Computed values

| Crystal | Symmetry | Case | Method | Remark | Result | expt. |
|---|---|---|---|---|---|---|
| Sc4Fe4Si3Ge | Pm, no. 6 | - | HSE06 | doubtful: a missing or small moment may come from starting with too little spin, or none | near-Fermi-level density of states (DOS, window half-width ≈ 0.4 eV) 0.607 states/eV per atom | - |
| Ag2SnAsSe2S2 | P1, no. 1 | 1/1 superlattice | r²SCAN | - | near-Fermi-level density of states (DOS, window half-width ≈ 0.4 eV) 0.376 states/eV per atom | - |
| Sr2Pd4ZnGe3 | P-4m2 | - | HSE06 | - | near-Fermi-level density of states (DOS, window half-width ≈ 0.4 eV) 0.419 states/eV per atom | - |
| Rb2Zn2AsP | P-3m1 | 2 + 2 superlattice | GGA-PBEsol | - | electron effective mass m* 0.07 mₑ | - |
| TiNbW2C3 | Cm | 1 + 1 superlattice | r²SCAN | - | cell volume per atom 11.6 Å^3/atom | - |
| TaZn3 | P-6m2, no. 187 | - | HSE06 | - | cell volume per atom 16.0 Å^3/atom | - |
| FeNiZn4Ag2 | P4/mmm | - | LDA | - | near-Fermi-level density of states (DOS, window half-width ≈ 0.4 eV) 0.562 states/eV per atom; spin polarization near the Fermi level -29.32 %; largest on-site spin moment 1.943 Bohr magnetons | - |
| γ'-MoC | P6_3/mmc, no. 194 | - | GGA-PBEsol | - | cell volume per atom 10.2 Å^3/atom | - |
| delafossite AgAlO2 | R-3m | - | HSE06 | - | computed band gap 2.84 eV | optical gap = 3.6 eV (powder, diffuse reflectance) |
| AlSiSb | P3m1, no. 156 | - | PET-MAD-S 1.6 (machine-learned potential) | - | elastic stiffness constant C44 31.14 GPa; highest zone-center phonon frequency of the computed cell 438.1 cm⁻¹; Hill-averaged Poisson ratio 0.264; calculated Vickers hardness (empirical relation) 5.157 GPa; vL (polycrystal) 5.342 km/s; transverse acoustic velocity vT in polycrystalline form 3.026 km/s | - |
| Al2Te3 | I41md | - | GGA-PBEsol | - | hole effective mass (harmonic mean over directions) 0.373 mₑ | - |
| Rb2AlGaS4 | Pm, no. 6 | 2/2 superlattice | HSE06 | - | computed band gap 4.08 eV | - |
| MnCdSe2 | P-3m1, no. 164 | 1/1 superlattice | HSEsol | - | largest on-site spin moment 4.477 Bohr magnetons | - |
| ZrTaCo | Fmmm, no. 69 | - | MACE-MPA-0 (machine-learned potential) | - | bulk modulus K 179 GPa | - |
| SrEuCa2Mg2P2As2 | Cm | 1 + 1 superlattice | MACE-MPA-0 (machine-learned potential) | - | ΔHf -1.08 eV atom⁻¹ | - |
| NbW2Al | P4/mmm | - | GGA-PBEsol | - | near-Fermi-level density of states (DOS, window half-width ≈ 0.4 eV) 0.749 states/eV per atom; Hill shear modulus 76.27 GPa; modulus of elasticity (Hill average) 205.7 GPa; elastic stiffness constant C11 357.3 GPa; elastic stiffness constant C12 129.1 GPa; elastic stiffness constant C13 204.2 GPa | - |
| Rh5Pb | Cmmm, no. 65 | - | PET-OMat-S (machine-learned potential) | - | Debye temperature (elastic) 324.4 K | - |
| CrFeIr6 | Pmma, no. 51 | 2/2 superlattice | SevenNet-0 (machine-learned potential) | not the ground state | cell volume per atom 13.9 Å^3/atom | - |
| Ir2NiPtCu6 | Pm, no. 6 | - | PET-OMat-S (machine-learned potential) | - | bulk modulus K 191 GPa | - |
| BaCuSb | P63/mmc | - | LDA | - | computed band gap 0.00 eV | - |
| Co6NiPt | P4/mmm, no. 123 | 1/1 superlattice | GGA-PBEsol | - | near-Fermi-level density of states (DOS, window half-width ≈ 0.4 eV) 1.132 states/eV per atom; spin polarization near the Fermi level -61.87 %; Hill shear modulus 117.4 GPa; modulus of elasticity (Hill average) 302.8 GPa; elastic stiffness constant C11 434.4 GPa; elastic stiffness constant C12 106.3 GPa | - |
| Al2SbAs | P-6m2 | 3 + 3 superlattice | HSE06 | - | cell volume per atom 20.5 Å^3/atom | - |
| Ba2NiPtRu2Ge4 | P-4m2 | 2 + 2 superlattice | r²SCAN | - | crystal density 7.976 g/cm³; average nearest-neighbor distance 2.629 Å; a-axis lattice constant 4.138 Å; length of lattice vector c 24.83 Å; avg. distance from Ni to its 4 NNs 2.400 Å; avg. distance from Pt to its 4 NNs 2.451 Å | - |
| MnPtNi6 | P4/mmm | 2 + 2 superlattice | GGA-PBEsol | - | ΔHf -0.07 eV atom⁻¹ | - |